Relaxed structures from a DFT study of interstitial Ru in Bi2Te3 (R-3m)

They can include metastable forms and reference structures, such as a clean host or a free molecule. Learned potentials proposed many of the starting structures, and made any amorphous part.

A periodic cell (Bi38RuTe57, charge +3, atomic moments summing to 0.9 μB), relaxed in r2SCAN+rVV10:
96
Lattice="-4.3949 10.1496 -10.4599 -15.3822 3.8061 0 -4.3949 12.687 10.4599" pbc="T T T"
Bi -6.584 8.882 -8.357
Bi -13.201 12.62 -8.429
Bi -17.622 12.681 -8.439
Bi -8.795 12.706 -8.345
Te -17.57 15.228 -6.755
Te -4.375 7.588 -6.697
Te -15.405 11.408 -6.733
Te -10.985 11.41 -6.689
Te -6.553 11.437 -6.701
Te -13.187 15.162 -6.728
Te -8.817 15.276 -6.723
Te -11.028 6.323 -3.759
Te -6.592 6.352 -3.77
Te -4.373 10.141 -3.767
Te -13.206 10.174 -3.764
Te -8.793 10.156 -3.778
Te -6.59 13.993 -3.772
Te -17.589 17.774 -3.779
Te -17.556 10.161 -3.72
Te -15.42 14.01 -3.74
Te -10.998 14.013 -3.749
Te -8.745 17.75 -3.74
Te -13.168 18.014 -3.69
Bi -8.785 5.057 -2.114
Bi -10.997 8.879 -2.103
Bi -6.595 8.878 -2.085
Bi -13.195 12.73 -2.094
Bi -8.795 12.699 -2.093
Bi -19.799 16.488 -2.098
Bi -15.447 16.542 -2.068
Bi -13.188 5.084 -1.994
Bi -4.378 5.14 -2.029
Bi -15.338 8.889 -2.018
Bi -17.6 12.689 -2.044
Bi -10.866 16.516 -1.998
Bi -6.569 16.48 -2.017
Bi -17.574 20.247 -2.018
Bi -8.73 20.25 -2.024
Bi -13.136 20.331 -1.681
Te -8.791 7.549 -0.099
Te -11.034 11.444 -0.094
Te -6.571 11.454 -0.078
Te -10.97 3.843 0.045
Te -6.593 3.808 0.002
Te -2.218 3.765 -0.047
Te -13.151 7.626 0.009
Te -4.411 7.642 0.007
Te -15.334 11.401 0.032
Te -13.164 15.219 0.027
Te -8.816 15.231 -0.028
Te -17.607 15.256 -0.003
Te -19.755 19.002 0.005
Te -17.563 22.807 -0.006
Te -8.824 22.823 -0.01
Te -22.023 22.86 -0.031
Te -15.402 18.997 0.079
Te -10.941 19.006 0.091
Te -13.183 22.903 0.102
Bi -8.837 10.123 1.683
Bi -15.379 6.334 1.992
Bi -10.967 6.265 2.011
Bi -6.684 6.291 2.027
Bi -17.621 10.159 2.012
Bi -13.243 10.199 2.024
Bi -4.401 10.204 2.021
Bi -11.11 13.934 1.997
Bi -15.406 13.973 2.019
Bi -19.759 21.57 2.047
Bi -6.53 13.909 2.069
Bi -8.781 17.721 2.093
Bi -17.559 17.77 2.095
Bi -13.181 17.751 2.091
Bi -15.379 21.57 2.086
Te -15.388 8.881 3.697
Te -10.788 8.985 3.728
Te -6.8 8.985 3.706
Te -8.809 12.439 3.694
Te -17.615 12.679 3.698
Te -13.231 12.7 3.742
Te -10.976 16.437 3.748
Te -6.56 16.442 3.742
Te -19.769 16.488 3.779
Te -15.388 16.461 3.772
Te -17.603 20.307 3.766
Te -13.183 20.29 3.779
Ru -8.791 10.15 5.23
Te -6.793 11.315 6.729
Te -13.153 15.175 6.724
Te -8.789 15.284 6.726
Te -10.78 11.316 6.758
Te -15.345 11.428 6.762
Te -17.571 15.224 6.762
Te -19.785 19.032 6.754
Bi -15.338 13.947 8.447
Bi -10.895 14.009 8.436
Bi -6.612 14.033 8.445

A periodic cell (Bi38RuTe57, charge +2), relaxed in r2SCAN+rVV10:
96
Lattice="-4.3949 10.1496 -10.4599 -15.3822 3.8061 0 -4.3949 12.687 10.4599" pbc="T T T"
Bi -13.197 12.631 -8.447
Bi -17.608 12.684 -8.447
Bi -8.792 12.681 -8.407
Te -4.391 7.596 -6.709
Te -15.407 11.408 -6.728
Te -10.992 11.415 -6.701
Te -6.575 11.43 -6.708
Te -17.571 15.23 -6.728
Te -13.197 15.159 -6.701
Te -8.825 15.254 -6.706
Te -11.009 6.328 -3.8
Te -6.586 6.338 -3.802
Te -8.786 10.143 -3.812
Te -4.379 10.128 -3.798
Te -17.56 10.152 -3.761
Te -13.198 10.158 -3.798
Te -15.407 13.984 -3.778
Te -10.997 13.993 -3.792
Te -6.591 13.962 -3.816
Te -8.76 17.748 -3.79
Te -17.58 17.758 -3.819
Te -13.17 17.868 -3.85
Bi -8.791 5.063 -2.118
Bi -10.998 8.875 -2.107
Bi -6.603 8.871 -2.089
Bi -17.605 12.687 -2.061
Bi -13.197 12.713 -2.102
Bi -8.804 12.689 -2.107
Bi -19.802 16.482 -2.107
Bi -6.582 16.47 -2.061
Bi -15.427 16.551 -2.102
Bi -13.198 5.08 -2.039
Bi -4.389 5.124 -2.045
Bi -15.354 8.882 -2.042
Bi -10.896 16.515 -2.031
Bi -17.565 20.245 -2.049
Bi -13.152 20.31 -2.006
Bi -8.763 20.251 -2.05
Te -8.79 7.566 -0.082
Te -11.016 11.436 -0.082
Te -6.577 11.448 -0.082
Te -8.811 15.23 -0.053
Te -22.011 22.851 -0.055
Te -10.979 3.84 0.019
Te -6.598 3.81 -0.014
Te -2.207 3.778 -0.045
Te -13.157 7.624 -0.001
Te -4.409 7.635 0.003
Te -15.346 11.403 0.025
Te -17.601 15.247 -0.018
Te -13.172 15.21 0.016
Te -19.778 19.006 -0.019
Te -15.386 19.012 0.021
Te -10.976 19.02 0.02
Te -17.573 22.809 -0.037
Te -13.186 22.864 0.025
Bi -8.822 10.14 1.787
Bi -15.37 6.342 2.005
Bi -10.953 6.281 2.022
Bi -6.67 6.302 2.049
Bi -17.621 10.177 2.039
Bi -13.219 10.2 2.03
Bi -4.421 10.216 2.037
Bi -11.089 13.932 2.006
Bi -15.41 13.982 2.018
Bi -8.798 17.739 2.034
Bi -17.543 17.787 2.032
Bi -19.762 21.56 2.036
Bi -15.373 21.576 2.046
Bi -6.549 13.904 2.091
Bi -13.175 17.761 2.059
Bi -10.979 21.57 2.058
Te -15.382 8.892 3.731
Te -17.626 12.707 3.738
Te -10.985 16.456 3.748
Te -6.582 16.466 3.747
Te -10.815 8.98 3.775
Te -6.761 8.973 3.781
Te -8.811 12.488 3.772
Te -13.237 12.71 3.756
Te -19.761 16.513 3.781
Te -15.389 16.496 3.763
Te -17.593 20.316 3.755
Te -13.188 20.302 3.768
Ru -8.796 10.153 5.287
Te -10.909 11.372 6.601
Te -6.687 11.371 6.612
Te -15.349 11.404 6.692
Te -17.585 15.217 6.7
Te -13.156 15.185 6.673
Te -8.781 15.273 6.671
Te -19.787 19.027 6.702
Bi -15.355 13.93 8.387
Bi -10.909 13.983 8.39
Bi -6.63 14.014 8.415
Te -4.418 12.682 10.431

A periodic cell (Bi38RuTe57, atomic moments summing to 1.7 μB), relaxed in r2SCAN+rVV10:
96
Lattice="-4.3949 10.1496 -10.4599 -15.3822 3.8061 0 -4.3949 12.687 10.4599" pbc="T T T"
Bi -17.598 12.692 -8.426
Bi -13.194 12.663 -8.425
Bi -8.789 12.667 -8.413
Te -4.401 7.612 -6.7
Te -15.396 11.419 -6.706
Te -10.993 11.411 -6.699
Te -6.586 11.416 -6.695
Te -17.576 15.225 -6.701
Te -13.183 15.194 -6.684
Te -8.796 15.223 -6.698
Te -13.18 17.831 -3.855
Te -10.989 6.349 -3.758
Te -6.585 6.352 -3.757
Te -13.177 10.15 -3.755
Te -8.781 10.149 -3.756
Te -15.382 13.962 -3.754
Te -10.979 13.963 -3.758
Te -6.588 13.953 -3.758
Te -17.592 17.745 -3.77
Te -8.767 17.749 -3.772
Te -17.562 10.149 -3.749
Te -4.383 10.137 -3.749
Bi -15.394 16.514 -2.067
Bi -17.561 20.276 -2.062
Bi -13.176 20.304 -2.064
Bi -8.797 20.281 -2.064
Bi -13.19 5.083 -2.032
Bi -8.788 5.098 -2.038
Bi -4.384 5.101 -2.029
Bi -15.361 8.876 -2.029
Bi -10.979 8.884 -2.036
Bi -6.584 8.883 -2.033
Bi -17.567 12.683 -2.031
Bi -13.165 12.69 -2.033
Bi -8.785 12.689 -2.039
Bi -19.794 16.479 -2.027
Bi -10.958 16.511 -2.049
Bi -6.584 16.489 -2.034
Te -10.985 3.828 0.02
Te -6.591 3.805 0.003
Te -2.199 3.779 -0.016
Te -13.17 7.616 0.016
Te -8.785 7.602 -0.001
Te -4.394 7.622 0.02
Te -15.356 11.405 0.025
Te -10.992 11.423 -0.003
Te -6.596 11.423 -0.002
Te -17.578 15.231 0.003
Te -13.17 15.22 0.011
Te -8.807 15.233 -0.01
Te -19.775 19.027 0.001
Te -15.381 19.027 0.007
Te -10.982 19.028 0.009
Te -17.577 22.827 -0.016
Te -13.186 22.847 0.006
Te -21.998 22.85 -0.022
Bi -15.373 6.336 2.036
Bi -17.588 10.14 2.044
Bi -11.018 13.941 2.047
Bi -15.389 13.961 2.037
Bi -17.566 17.774 2.036
Bi -13.188 17.76 2.045
Bi -8.807 17.76 2.039
Bi -19.788 21.574 2.034
Bi -15.389 21.567 2.037
Bi -10.994 21.566 2.044
Bi -10.957 6.332 2.063
Bi -6.614 6.32 2.056
Bi -8.8 10.145 2.103
Bi -13.178 10.168 2.064
Bi -4.411 10.173 2.061
Bi -6.583 13.937 2.063
Te -15.378 8.879 3.76
Te -17.59 12.687 3.753
Te -13.203 12.699 3.774
Te -19.768 16.511 3.771
Te -15.385 16.496 3.763
Te -10.993 16.487 3.761
Te -6.594 16.488 3.755
Te -17.591 20.313 3.752
Te -13.194 20.301 3.762
Te -10.944 8.905 3.871
Te -6.637 8.9 3.859
Te -8.796 12.642 3.859
Ru -8.787 10.148 5.203
Te -10.922 11.388 6.607
Te -6.657 11.381 6.596
Te -15.37 11.417 6.708
Te -17.583 15.227 6.703
Te -13.175 15.225 6.703
Te -8.789 15.258 6.69
Te -19.779 19.03 6.705
Bi -15.371 13.964 8.418
Bi -10.965 13.978 8.405
Bi -6.62 13.965 8.397
Te -4.408 12.684 10.448

A periodic cell (Bi38RuTe57, charge -2), relaxed in r2SCAN+rVV10:
96
Lattice="-4.3949 10.1496 -10.4599 -15.3822 3.8061 0 -4.3949 12.687 10.4599" pbc="T T T"
Bi -8.791 12.673 -8.452
Bi -17.59 12.695 -8.443
Bi -13.211 12.681 -8.431
Te -8.816 15.235 -6.752
Te -4.393 7.587 -6.736
Te -15.4 11.404 -6.726
Te -10.989 11.426 -6.721
Te -6.586 11.418 -6.732
Te -17.57 15.25 -6.736
Te -13.18 15.242 -6.743
Te -10.982 6.343 -3.78
Te -6.587 6.322 -3.8
Te -8.79 10.148 -3.825
Te -4.374 10.145 -3.82
Te -17.575 10.154 -3.776
Te -13.186 10.155 -3.786
Te -15.381 13.953 -3.78
Te -11.012 13.974 -3.803
Te -6.586 13.975 -3.821
Te -8.764 17.745 -3.758
Te -17.568 17.774 -3.789
Te -13.218 17.727 -3.748
Bi -10.968 8.901 -2.076
Bi -6.576 8.905 -2.095
Bi -17.554 12.696 -2.072
Bi -8.769 12.693 -2.093
Bi -19.785 16.483 -2.092
Bi -6.58 16.481 -2.055
Bi -13.215 20.248 -2.081
Bi -13.172 5.087 -2.048
Bi -8.777 5.143 -2.024
Bi -4.395 5.162 -2.006
Bi -15.375 8.914 -2.04
Bi -13.127 12.666 -2.027
Bi -15.449 16.446 -2.034
Bi -10.959 16.459 -2.017
Bi -17.645 20.262 -2.004
Bi -8.767 20.283 -2.049
Te -6.602 11.42 -0.16
Te -8.785 7.642 -0.059
Te -10.964 11.418 -0.064
Te -10.983 3.817 -0.011
Te -6.598 3.834 0.007
Te -2.199 3.818 -0.025
Te -13.177 7.627 -0.027
Te -4.412 7.647 -0.035
Te -15.383 11.439 -0.013
Te -17.627 15.211 -0.031
Te -13.18 15.209 -0.001
Te -8.782 15.198 -0.05
Te -19.801 18.992 -0.017
Te -15.403 19.013 0.007
Te -10.983 19.027 -0.019
Te -21.976 22.827 -0.016
Te -17.57 22.825 0.011
Te -13.177 22.832 -0.016
Bi -15.375 6.361 2.014
Bi -10.955 6.416 2.036
Bi -6.596 6.358 1.95
Bi -17.605 10.214 2.039
Bi -13.125 10.164 2.036
Bi -15.469 13.949 2.042
Bi -11.008 13.949 1.954
Bi -17.613 17.744 1.954
Bi -8.765 17.693 2.027
Bi -13.19 17.753 2.027
Bi -19.824 21.505 2.042
Bi -10.987 21.548 2.011
Bi -15.391 21.57 2.017
Bi -8.545 10.296 2.27
Bi -4.657 10.281 2.279
Bi -6.611 13.652 2.271
Te -15.375 8.905 3.717
Te -13.191 12.711 3.712
Te -15.399 16.503 3.724
Te -10.996 16.458 3.721
Te -17.582 20.278 3.717
Te -13.181 20.292 3.743
Te -10.954 8.919 3.772
Te -17.613 12.697 3.786
Te -6.603 16.448 3.773
Te -6.597 8.708 4.039
Ru -6.581 11.4 4.004
Te -8.934 12.763 4.011
Te -19.632 16.561 4.04
Te -15.375 11.417 6.695
Te -11.024 11.403 6.713
Te -6.596 11.416 6.666
Te -17.538 15.21 6.711
Te -13.18 15.224 6.696
Te -8.794 15.261 6.712
Te -19.77 19.065 6.702
Bi -10.991 13.947 8.384
Bi -15.34 13.959 8.427
Bi -6.61 14.009 8.406
Te -4.397 12.689 10.439

A periodic cell (Bi38RuTe57, charge -1, atomic moments summing to 0.9 μB), relaxed in r2SCAN+rVV10:
96
Lattice="-4.3949 10.1496 -10.4599 -15.3822 3.8061 0 -4.3949 12.687 10.4599" pbc="T T T"
Te -4.398 10.145 -10.453
Bi -17.589 12.687 -8.417
Bi -13.218 12.668 -8.404
Bi -8.782 12.663 -8.422
Te -4.391 7.582 -6.712
Te -15.401 11.39 -6.7
Te -10.988 11.422 -6.693
Te -6.583 11.412 -6.703
Te -17.563 15.238 -6.713
Te -13.175 15.23 -6.722
Te -8.813 15.227 -6.722
Te -10.985 6.334 -3.759
Te -6.587 6.316 -3.778
Te -17.572 10.145 -3.75
Te -13.18 10.149 -3.76
Te -8.79 10.142 -3.803
Te -4.37 10.135 -3.807
Te -15.373 13.943 -3.763
Te -11.008 13.963 -3.777
Te -6.584 13.967 -3.803
Te -17.557 17.766 -3.776
Te -13.207 17.717 -3.727
Te -8.774 17.741 -3.737
Bi -10.966 8.888 -2.058
Bi -6.574 8.89 -2.088
Bi -17.545 12.684 -2.065
Bi -8.779 12.693 -2.084
Bi -19.783 16.471 -2.085
Bi -13.175 20.261 -2.088
Bi -13.175 5.083 -2.02
Bi -8.781 5.128 -2.008
Bi -4.396 5.154 -1.983
Bi -15.364 8.91 -2.009
Bi -13.131 12.659 -2
Bi -15.451 16.44 -2.025
Bi -10.962 16.454 -1.989
Bi -6.577 16.479 -2.045
Bi -17.649 20.258 -1.991
Bi -8.744 20.27 -2.01
Te -6.59 11.417 -0.136
Te -10.983 3.806 0.007
Te -6.595 3.827 0.033
Te -2.198 3.822 0.008
Te -13.175 7.62 -0.005
Te -8.776 7.629 -0.034
Te -4.411 7.665 0.008
Te -15.387 11.438 0.013
Te -10.965 11.414 -0.039
Te -17.616 15.211 -0.009
Te -13.177 15.201 0.034
Te -8.768 15.182 -0.011
Te -19.801 18.985 -0.002
Te -15.39 19.012 0.024
Te -10.989 19.019 0.005
Te -21.971 22.82 0.002
Te -17.573 22.818 0.024
Te -13.181 22.824 0.006
Bi -17.536 17.775 1.911
Bi -6.581 6.321 1.951
Bi -15.37 6.356 2.046
Bi -11.01 13.952 1.968
Bi -8.762 17.695 2.045
Bi -10.986 21.545 2.039
Bi -10.953 6.393 2.054
Bi -17.61 10.216 2.073
Bi -13.143 10.161 2.056
Bi -15.467 13.946 2.073
Bi -13.171 17.747 2.07
Bi -19.813 21.494 2.064
Bi -15.387 21.579 2.052
Bi -8.609 10.256 2.229
Bi -4.659 10.315 2.249
Bi -6.595 13.648 2.248
Te -15.377 8.904 3.746
Te -13.191 12.704 3.74
Te -15.403 16.506 3.748
Te -17.576 20.272 3.736
Te -10.962 8.906 3.783
Te -17.645 12.709 3.798
Te -6.608 16.425 3.78
Te -10.983 16.455 3.751
Te -13.183 20.292 3.772
Ru -6.657 11.371 4.018
Te -19.646 16.569 3.991
Te -6.658 8.714 4.074
Te -8.966 12.714 4.065
Te -15.376 11.411 6.709
Te -11.022 11.39 6.728
Te -6.561 11.441 6.702
Te -17.549 15.209 6.731
Te -13.178 15.218 6.71
Te -8.792 15.263 6.735
Te -19.774 19.063 6.734
Bi -10.991 13.928 8.395
Bi -15.339 13.959 8.44
Bi -6.608 14.035 8.459

A periodic cell (Bi38RuTe57, charge +1, atomic moments summing to 0.9 μB), relaxed in r2SCAN+rVV10:
96
Lattice="-4.3949 10.1496 -10.4599 -15.3822 3.8061 0 -4.3949 12.687 10.4599" pbc="T T T"
Bi -13.198 12.648 -8.443
Bi -17.604 12.69 -8.438
Bi -8.795 12.67 -8.425
Te -4.397 7.602 -6.711
Te -15.402 11.417 -6.719
Te -10.995 11.417 -6.706
Te -6.587 11.424 -6.706
Te -17.575 15.232 -6.716
Te -13.198 15.173 -6.696
Te -8.82 15.245 -6.701
Te -13.188 17.821 -3.866
Te -11 6.333 -3.791
Te -6.586 6.338 -3.79
Te -17.567 10.147 -3.76
Te -8.789 10.146 -3.793
Te -4.387 10.128 -3.782
Te -13.194 10.151 -3.788
Te -15.405 13.969 -3.764
Te -10.996 13.984 -3.782
Te -6.601 13.962 -3.796
Te -17.583 17.754 -3.791
Te -8.774 17.754 -3.784
Bi -8.791 5.068 -2.096
Bi -10.993 8.876 -2.086
Bi -6.599 8.874 -2.072
Bi -13.193 12.704 -2.086
Bi -8.803 12.692 -2.081
Bi -19.8 16.483 -2.094
Bi -15.424 16.522 -2.06
Bi -13.168 20.308 -2.106
Bi -8.781 20.266 -2.05
Bi -13.194 5.078 -2.043
Bi -4.392 5.107 -2.043
Bi -15.361 8.875 -2.043
Bi -17.591 12.673 -2.042
Bi -10.93 16.52 -2.043
Bi -6.594 16.481 -2.048
Bi -17.578 20.263 -2.047
Te -8.794 7.572 -0.056
Te -11.017 11.427 -0.055
Te -6.587 11.435 -0.056
Te -10.984 3.833 0.011
Te -6.6 3.812 -0.008
Te -2.205 3.783 -0.031
Te -13.167 7.618 0.004
Te -4.41 7.623 0.004
Te -15.357 11.401 0.015
Te -17.602 15.239 -0.012
Te -13.164 15.207 0.019
Te -8.819 15.226 -0.036
Te -19.787 19.011 -0.006
Te -15.377 19.022 0.007
Te -10.975 19.022 0.013
Te -22.002 22.846 -0.034
Te -17.574 22.82 -0.025
Te -13.186 22.861 0.015
Bi -8.806 10.144 1.839
Bi -15.38 6.341 2.02
Bi -10.959 6.316 2.045
Bi -17.617 10.159 2.037
Bi -13.2 10.176 2.045
Bi -11.053 13.924 2.04
Bi -15.4 13.969 2.019
Bi -8.81 17.748 2.023
Bi -17.537 17.792 2.021
Bi -13.178 17.758 2.045
Bi -19.777 21.569 2.036
Bi -15.378 21.574 2.041
Bi -10.987 21.567 2.046
Bi -6.65 6.318 2.07
Bi -4.408 10.201 2.052
Bi -6.549 13.931 2.074
Te -15.384 8.886 3.744
Te -17.607 12.699 3.742
Te -10.848 8.964 3.804
Te -6.753 8.979 3.803
Te -8.791 12.492 3.804
Te -13.23 12.701 3.76
Te -19.752 16.52 3.765
Te -15.383 16.493 3.755
Te -10.986 16.461 3.753
Te -6.585 16.477 3.752
Te -17.586 20.315 3.752
Te -13.188 20.3 3.761
Ru -8.782 10.159 5.353
Te -10.948 11.39 6.598
Te -6.628 11.398 6.583
Te -15.373 11.408 6.703
Te -17.586 15.218 6.7
Te -13.168 15.194 6.685
Te -8.786 15.253 6.674
Te -19.785 19.024 6.698
Bi -15.364 13.947 8.408
Bi -10.933 13.979 8.402
Bi -6.627 13.986 8.406
Te -4.411 12.685 10.438

A periodic cell (Bi38RuTe57, charge +3, atomic moments summing to 0.9 μB), relaxed in r2SCAN+rVV10:
96
Lattice="-4.3949 10.1496 -10.4599 -15.3822 3.8061 0 -4.3949 12.687 10.4599" pbc="T T T"
Bi -13.193 12.633 -8.417
Bi -17.604 12.685 -8.427
Bi -6.572 8.889 -8.345
Bi -8.788 12.712 -8.337
Te -4.373 7.596 -6.667
Te -15.402 11.415 -6.704
Te -10.992 11.432 -6.657
Te -6.561 11.449 -6.669
Te -17.568 15.237 -6.719
Te -13.2 15.177 -6.685
Te -8.828 15.286 -6.687
Te -11.018 6.312 -3.789
Te -6.586 6.333 -3.801
Te -8.789 10.15 -3.813
Te -4.378 10.136 -3.8
Te -17.559 10.156 -3.752
Te -13.208 10.166 -3.791
Te -15.413 14.004 -3.776
Te -10.994 14.011 -3.782
Te -6.586 13.973 -3.809
Te -8.748 17.75 -3.769
Te -17.583 17.771 -3.814
Te -13.165 17.977 -3.742
Bi -8.791 5.052 -2.12
Bi -11.006 8.873 -2.115
Bi -6.606 8.87 -2.1
Bi -17.615 12.693 -2.058
Bi -13.205 12.727 -2.106
Bi -8.801 12.693 -2.108
Bi -19.803 16.486 -2.11
Bi -15.444 16.554 -2.099
Bi -13.2 5.072 -2.014
Bi -4.386 5.128 -2.041
Bi -15.357 8.882 -2.031
Bi -10.867 16.507 -2.001
Bi -6.57 16.467 -2.04
Bi -17.577 20.239 -2.024
Bi -8.738 20.243 -2.022
Bi -13.146 20.312 -1.717
Te -8.789 7.559 -0.093
Te -11.025 11.443 -0.096
Te -6.569 11.454 -0.084
Te -10.974 3.833 0.034
Te -6.593 3.807 0.002
Te -2.211 3.775 -0.033
Te -13.157 7.623 0.003
Te -4.408 7.64 0.004
Te -15.348 11.409 0.028
Te -13.176 15.22 0.033
Te -8.801 15.231 -0.034
Te -17.595 15.255 -0.001
Te -19.764 19.005 0.004
Te -22.007 22.847 -0.03
Te -17.568 22.808 -0.005
Te -8.818 22.825 -0.001
Te -15.405 18.999 0.086
Te -10.95 19.007 0.091
Te -13.187 22.891 0.095
Bi -8.83 10.14 1.716
Bi -15.366 6.345 2.014
Bi -10.957 6.27 2.02
Bi -6.68 6.297 2.046
Bi -17.617 10.188 2.042
Bi -13.236 10.206 2.022
Bi -4.399 10.212 2.024
Bi -11.109 13.942 2.001
Bi -15.404 13.983 2.04
Bi -6.531 13.898 2.102
Bi -8.769 17.725 2.104
Bi -17.555 17.772 2.109
Bi -13.173 17.758 2.106
Bi -19.742 21.565 2.063
Bi -15.368 21.581 2.101
Te -15.383 8.9 3.736
Te -10.807 8.987 3.747
Te -6.775 8.986 3.741
Te -8.814 12.473 3.743
Te -17.625 12.707 3.748
Te -13.227 12.699 3.77
Te -10.978 16.439 3.779
Te -19.774 16.487 3.815
Te -15.389 16.477 3.808
Te -6.564 16.45 3.779
Te -17.595 20.315 3.801
Te -13.186 20.299 3.811
Ru -8.792 10.15 5.23
Te -10.809 11.319 6.719
Te -6.775 11.314 6.71
Te -15.337 11.4 6.712
Te -17.58 15.205 6.724
Te -13.147 15.167 6.688
Te -8.775 15.271 6.686
Te -19.79 19.018 6.718
Bi -15.344 13.919 8.417
Bi -10.9 14.005 8.416
Bi -6.622 14.028 8.438

A periodic cell (Bi38RuTe57, charge +2), relaxed in r2SCAN+rVV10:
96
Lattice="-4.3949 10.1496 -10.4599 -15.3822 3.8061 0 -4.3949 12.687 10.4599" pbc="T T T"
Bi -13.202 12.623 -8.441
Bi -17.623 12.677 -8.444
Bi -8.802 12.687 -8.376
Te -17.573 15.212 -6.753
Te -4.389 7.594 -6.715
Te -15.403 11.409 -6.74
Te -10.99 11.4 -6.706
Te -6.573 11.42 -6.715
Te -13.183 15.157 -6.726
Te -8.808 15.247 -6.717
Te -17.592 17.75 -3.761
Te -13.181 17.962 -3.752
Te -11.008 6.349 -3.734
Te -6.595 6.362 -3.744
Te -4.377 10.141 -3.736
Te -17.558 10.164 -3.71
Te -13.189 10.17 -3.736
Te -8.786 10.156 -3.748
Te -15.396 13.995 -3.717
Te -10.998 14 -3.731
Te -6.595 13.974 -3.746
Te -8.751 17.746 -3.746
Bi -8.78 5.082 -2.066
Bi -10.983 8.886 -2.058
Bi -8.795 12.699 -2.061
Bi -15.428 16.542 -2.059
Bi -13.185 5.09 -2.001
Bi -4.378 5.137 -2.012
Bi -15.339 8.89 -2.011
Bi -6.59 8.881 -2.048
Bi -17.582 12.689 -2.03
Bi -13.171 12.715 -2.045
Bi -19.805 16.48 -2.049
Bi -10.895 16.531 -2.014
Bi -6.574 16.482 -2.016
Bi -17.556 20.244 -2.038
Bi -8.759 20.257 -2.045
Bi -13.143 20.32 -1.823
Te -10.974 3.843 0.043
Te -6.593 3.805 0.003
Te -2.213 3.761 -0.04
Te -13.158 7.624 0.022
Te -8.786 7.575 -0.046
Te -4.404 7.638 0.024
Te -15.333 11.397 0.046
Te -11.006 11.431 -0.04
Te -6.589 11.444 -0.047
Te -13.154 15.215 0.034
Te -8.826 15.237 -0.03
Te -17.598 15.253 0.008
Te -19.754 19.007 0.001
Te -17.567 22.81 -0.021
Te -22.027 22.862 -0.044
Te -15.394 19.001 0.059
Te -10.96 19.013 0.057
Te -13.186 22.883 0.063
Bi -8.832 10.129 1.902
Bi -15.38 6.327 2.009
Bi -10.959 6.284 2.025
Bi -6.671 6.308 2.049
Bi -17.614 10.149 2.032
Bi -13.218 10.194 2.043
Bi -4.421 10.203 2.032
Bi -11.08 13.921 2.017
Bi -15.4 13.968 2.026
Bi -19.773 21.573 2.034
Bi -6.55 13.906 2.055
Bi -13.182 17.748 2.071
Bi -8.798 17.732 2.062
Bi -17.561 17.775 2.07
Bi -15.387 21.565 2.055
Bi -10.991 21.566 2.07
Te -15.382 8.873 3.713
Te -17.613 12.68 3.706
Te -10.976 16.451 3.742
Te -6.573 16.456 3.72
Te -17.604 20.315 3.747
Te -10.851 8.941 3.794
Te -6.723 8.948 3.795
Te -8.794 12.526 3.776
Te -13.217 12.702 3.752
Te -19.771 16.503 3.767
Te -15.385 16.474 3.759
Te -13.188 20.291 3.754
Ru -8.792 10.147 5.203
Te -10.822 11.331 6.692
Te -6.766 11.339 6.682
Te -13.16 15.203 6.729
Te -8.791 15.292 6.728
Te -15.353 11.426 6.755
Te -17.579 15.233 6.753
Te -19.78 19.039 6.754
Bi -15.344 13.955 8.432
Bi -10.905 13.993 8.416
Bi -6.618 14.015 8.432
Te -4.425 12.675 10.442

A periodic cell (Bi38RuTe57, atomic moments summing to 1.7 μB), relaxed in r2SCAN+rVV10 with forces of up to 0.13 eV/Å left:
96
Lattice="-4.3949 10.1496 -10.4599 -15.3822 3.8061 0 -4.3949 12.687 10.4599" pbc="T T T"
Bi -17.604 12.67 -8.569
Bi -8.809 12.677 -8.456
Bi -13.226 12.701 -8.404
Te -10.999 11.403 -6.758
Te -8.792 15.205 -6.751
Te -6.615 11.424 -6.735
Te -15.531 11.49 -6.666
Te -17.587 15.059 -6.68
Te -13.171 15.233 -6.729
Te -4.264 7.679 -6.645
Ru -17.577 12.669 -5.042
Te -17.587 10.142 -3.859
Te -15.387 13.962 -3.867
Te -6.605 6.344 -3.752
Te -13.182 10.153 -3.756
Te -4.395 10.155 -3.843
Te -17.588 17.791 -3.75
Te -10.983 6.362 -3.742
Te -8.783 10.169 -3.717
Te -10.996 13.97 -3.722
Te -6.591 13.963 -3.735
Te -13.19 17.769 -3.73
Te -8.801 17.768 -3.747
Bi -17.575 12.691 -2.158
Bi -13.175 5.089 -2.05
Bi -8.781 5.08 -2.051
Bi -13.194 12.673 -2.055
Bi -15.406 16.503 -2.057
Bi -6.586 16.504 -2.06
Bi -8.782 20.303 -2.054
Bi -4.401 5.109 -2.038
Bi -15.354 8.903 -2.048
Bi -10.981 8.891 -2.035
Bi -6.572 8.868 -2.038
Bi -8.781 12.709 -2.027
Bi -19.749 16.522 -2.041
Bi -10.989 16.51 -2.027
Bi -17.564 20.325 -2.033
Bi -13.159 20.295 -2.027
Te -10.985 3.813 -0.028
Te -6.608 3.8 -0.009
Te -2.183 3.791 -0.006
Te -13.199 7.611 -0.02
Te -8.801 7.604 -0.01
Te -4.395 7.605 -0.004
Te -15.379 11.407 -0.011
Te -11.013 11.432 -0.027
Te -6.596 11.405 -0.027
Te -17.585 15.231 -0.013
Te -13.199 15.219 -0.027
Te -8.789 15.264 0.017
Te -19.78 19.041 -0.009
Te -15.386 19.005 -0.03
Te -10.967 19.035 0.009
Te -21.977 22.811 -0.033
Te -17.586 22.849 0.004
Te -13.15 22.813 0.011
Bi -15.408 6.313 2.031
Bi -6.579 6.344 1.994
Bi -17.593 10.131 2.011
Bi -13.217 10.138 1.998
Bi -8.814 10.143 2.013
Bi -4.413 10.139 2.008
Bi -15.401 13.941 2.004
Bi -11.013 13.95 2.01
Bi -6.607 13.926 2.001
Bi -17.593 17.726 2.004
Bi -13.188 17.746 2.004
Bi -19.804 21.557 2.048
Bi -15.405 21.552 2.01
Bi -10.993 6.312 2.053
Bi -8.765 17.758 2.058
Bi -10.981 21.573 2.054
Te -15.384 8.854 3.71
Te -10.988 8.859 3.713
Te -6.606 8.871 3.7
Te -17.588 12.671 3.704
Te -13.193 12.671 3.705
Te -8.799 12.68 3.705
Te -6.585 16.443 3.725
Te -19.784 16.475 3.708
Te -15.376 16.477 3.705
Te -10.982 16.485 3.712
Te -17.587 20.293 3.711
Te -13.185 20.286 3.707
Te -15.377 11.429 6.715
Te -10.972 11.418 6.732
Te -6.598 11.419 6.71
Te -17.575 15.233 6.719
Te -13.167 15.22 6.731
Te -8.8 15.254 6.733
Te -19.776 19.049 6.713
Bi -10.967 13.947 8.439
Bi -15.366 13.961 8.415
Bi -6.586 13.968 8.397
Te -4.419 12.695 10.423
